Computed values

Compound, Space group, experiment, Method, Result
CuPdTeO₆, No. 15, -, DFT (r2SCAN), mean onsite force constant of the copper atoms 129 N/m; mean onsite force constant of the palladium atoms 647 N/m; mean onsite force constant of the tellurium atoms 645 N/m; mean onsite force constant of the oxygen atoms 239 N/m
LiGeBO4, I-4, volume = 9.99 Å³/atom (diffraction), DFT (r2SCAN), volume 10.0 Å³ per atom